Computed values

formula  symmetry  system  method  remark  result  measured
orthorhombic F4H2K2Si  Imm2, orthorhombic  -  DD-RSH-CAM  -  calculated difference between the lowest direct and fundamental band gaps (E_dir − E_g) in DD-RSH-CAM 0.05 eV  -
monoclinic BaC4O4  C2/m, monoclinic  -  r²SCAN, of the electrons alone  -  optical birefringence 0.412; refractive index 1.772  -
cubic AlCl6KRb2  Fm-3m, cubic  -  r²SCAN+rVV10  -  average volume per atom 28.3 Å³/atom  -
hexagonal Cu3SSe2  P-6m2, hexagonal  -  DFT (r2SCAN)  -  crystal density 5.65 g/cm^3; formation energy with respect to competing phases -14 meV atom⁻¹; atomisation energy per atom 3.52 eV atom⁻¹; DOS at the Fermi level 0.30 per eV per atom  -
rhombohedral ordered GeSe0.5S0.5  R3m, rhombohedral  -  hybrid DFT (HSE06)  -  calculated direct band gap 0.64 eV  GeSe0.5S0.5 (alloy, Pnma): smallest direct gap 1.38 eV (polarised absorption and photoreflectance)
tetragonal PdZnZr4  I422, tetragonal  -  DFT (r2SCAN)  -  crystal density 7.41 g/cm^3; formation energy with respect to competing phases 25 meV atom⁻¹; atomisation energy per atom 5.06 eV atom⁻¹; DOS at the Fermi level 0.98 per eV per atom  -
InGaTe2  R3m  -  DFT (r2SCAN)  -  high-frequency dielectric constant ε_∞ (r2SCAN) 9.46  -
Yb2InSn2  Cmmm  -  DFT (r2SCAN)  -  rigidity modulus 30 GPa; elastic modulus 75 GPa  -
orthorhombic F7KLu2  Cmmm, orthorhombic  -  DFT (r2SCAN)  -  formation energy per atom -4.13 eV atom⁻¹  -
orthorhombic Ba2GaNi  Cmcm, orthorhombic  -  DFT (r2SCAN)  -  largest site-resolved magnetic moment 0.06 Bohr magnetons; magnetic polarization J 0.01 T; abs((N_↑ − N_↓)/(N_↑ + N_↓)) at E_F 23 %; energy of the lowest non-ferromagnetic order relative to the ferromagnetic state 35.5 meV per magnetic atom  -
trigonal HfNiSe2  P3m1, trigonal  -  hybrid DFT (HSE06)  -  calculated energy gap 0.55 eV  -
rock-salt MgS  Fm-3m  element: Mg  r²SCAN, with a core hole  -  average Mg 2p3/2 core-electron binding energy (CEBE) in the core-hole approach 49.68 eV; largest Mg 2p3/2 core-level shift between any two sites 0.00 eV  -
cassiterite (O2Sn)  -  -  r²SCAN+rVV10  -  calculated Kane energy parameter of the lowest vertical band-to-band transition 0.00 eV; calculated absorption onset relative to the band gap 0.80 eV  -
antiperovskite InLa3O  -  -  DFT (r2SCAN)  the magnetic order is undecided  magnetic moment per atom 0.04 Bohr magnetons per atom  -
rhombohedral CuGaO4Tm  R3m, rhombohedral  -  DFT (r2SCAN)  -  formation energy per atom -2.32 eV atom⁻¹  -
cubic AlF6KNa2  Fm-3m, cubic  -  r²SCAN+rVV10  -  formation energy per atom -3.25 eV atom⁻¹  -